Simulation summary

| formula | space group | system | method | remark | result | lab value |
|---|---|---|---|---|---|---|
| YSc2In2N5 | Immm | - | MACE-MPA-0+D3(BJ) (machine-learned potential) | - | bulk modulus 184 GPa | - |
| TiSi2O6 | C2 | at 5 GPa | SevenNet-0 (machine-learned potential) | - | volume 13.1 Å³ per atom | - |
| ordered Hf0.5Zr0.5Se2 | - | isolated sheet | PBEsol | - | electron affinity 5.16 eV | - |
| TiVSi4 | F222 | - | LDA | - | calculated band gap 0.00 eV | - |
| Al12Sb3PAs8 | Cm | +1.5% biaxial strain in the (001) plane | PBE | - | energy relative to the unstrained cell 3.907 meV/atom; mean in-plane stress, positive in tension 1.684 GPa | - |
| β-Li3PO4 | Pmn2_1 | ε_[001] = +0.8%, uniaxial | PBEsol | - | calculated band gap 5.78 eV | unstrained Li3PO4 (Pnma): optical gap 8.16 eV (single crystal, 293 K, optical absorption edge at K = 100 cm-1) |
| wurtzite ZnSe | P6_3mc | - | r2SCAN | - | lattice constant a 3.999 Å; lattice constant c 6.571 Å; density 5.267 g/cm³; mean distance to the nearest neighbour 2.453 Å | a = 3.98, c = 6.53 Å (wurtzite), density 5.26 g/cm³ (wurtzite, 300 K) |
| Mg6Zn2GaN | P4/mmm | - | PBE | - | lowest optical phonon at the zone centre (negative if imaginary) -127.5 cm⁻¹ | - |
| Rb4Si2GeCS2 | Cm | - | PBE | - | calculated band gap 1.07 eV | - |
| ZnPtF6 | R-3m | - | PBEsol | doubtful | lattice constant a 9.293 Å; mean distance from the Zn site to its 12 nearest neighbours 2.826 Å | - |
| hcp Os | - | at 5 GPa | LDA | - | volume 13.5 Å³ per atom | Os (P63/mmc) at ambient pressure: volume 13.98 Å³/atom (diffraction) |
| WRu | P4/mmm | - | r2SCAN | - | density of states within about 0.4 eV of the Fermi level 0.874 states/eV per atom; energy relative to the R-3m order -98.93 meV/atom | - |
| orthorhombic ZnSiN2 | Pna2_1 | - | LDA | doubtful | hole mass (harmonic mean over directions) 1.211 m_e | - |
| NaClF2 | R-3m | - | MS2 | doubtful: it includes the strain energy of another functional's geometry | formation energy -1.45 eV per atom | - |
| CsFe2P6O18 | Cm | - | PBE+U | - | net magnetic moment 0.33 μB per atom | - |
| ordered Ga0.25Al0.75P0.25Sb0.25As0.5 | Amm2 | (001) biaxial strain, ε = +1.2% | PBE | - | longest distance from Al to its first shell of neighbours 2.637 Å; strain normal to the (001) plane -1.127 % | - |
| Ti2S3O | Amm2 | - | PET-OMat-S (machine-learned potential) | - | volume 17.0 Å³ per atom | - |
| Ga3AsSb2 | I-4m2 | - | PET-OMAD-S (machine-learned potential) | - | formation energy -0.17 eV per atom | - |
| InSe | P63/mmc | - | PBEsol | - | volume 24.7 Å³ per atom | - |
| HfNb3N4 | Pmm2 | (010) biaxial strain, ε = -1.5% | PBEsol | - | volume 10.4 Å³ per atom | - |
| VMoGe2Si2 | F222 | - | PBEsol | - | density of states within about 0.2 eV of the Fermi level 0.558 states/eV per atom | - |
| Pb7Bi4Se13 | C2/m | - | PBEsol | - | lattice constant a 14.00 Å; lattice constant b 4.206 Å; lattice constant c 23.44 Å; density 8.029 g/cm³; mean distance to the nearest neighbour 2.890 Å; β of the conventional cell 96.73 ° | a = 13.991, b = 4.262, c = 23.432 Å (300 K, on the paper's own axes), density 8.06 g/cm³ (monoclinic, single crystal, 100 K, X-ray density) |
| ordered Sr0.5Ca0.5PbS3 | I-42m | - | PBEsol | - | density 4.569 g/cm³; mean distance to the nearest neighbour 2.564 Å; lattice constant a 6.889 Å; lattice constant c 11.25 Å; mean distance from the S site to its 2 nearest neighbours 2.572 Å | - |
| In4PAs2Sb | Amm2 | - | PBE | - | density 5.191 g/cm³; mean distance to the nearest neighbour 2.657 Å; lattice constant a 4.413 Å; lattice constant b 8.844 Å; lattice constant c 12.49 Å; mean distance from the In site to its 4 nearest neighbours 2.707 Å | - |
| ZrSiCSn | Pmm2 | - | PBE | - | formation energy 0.32 eV per atom | - |
| Pb3Hf2SnO9 | Pm | - | PBEsol | doubtful: it relaxed to a cell whose proportions differ from the given one's by over 8% | calculated band gap 2.71 eV | - |
| ordered In0.6Ga0.4As | R3m | (11-20) biaxial strain, ε = +1.6% | HSE06 | - | calculated smallest direct gap 0.162 eV | - |
| Ni2Al | P-3m1 | uniaxial strain ∥ [11-20]: +4.5%, transverse dimensions constant | LDA | - | calculated band gap 0.00 eV | - |
| NbZrTiO6 | P3m1 | - | SevenNet-0 (machine-learned potential) | - | elastic constant C44 120.0 GPa; Poisson's ratio (Hill average) 0.324; longitudinal speed of sound in a polycrystal 7.490 km/s; transverse speed of sound in a polycrystal 3.825 km/s; elastic Debye temperature 583.0 K | - |
| In4NP2Sb | P-4m2 | +2.25% shear strain between [001] and [100] | r2SCAN | - | mean distance to the nearest neighbour 2.474 Å; shortest distance from In to its first shell of neighbours 2.294 Å; longest distance from In to its first shell of neighbours 2.768 Å | - |
| cubic Laves phase ZrFe2 | - | ε_[110] = -1.5%, uniaxial | MACE-MPA-0 (machine-learned potential) | - | volume 14.6 Å³ per atom | unstrained ZrFe2 (Fd-3m): volume 14.83 Å³/atom (diffraction) |
| Na6SbBi | P-6m2 | ε_[0001] = +1%, uniaxial | r2SCAN | - | calculated band gap 0.56 eV | - |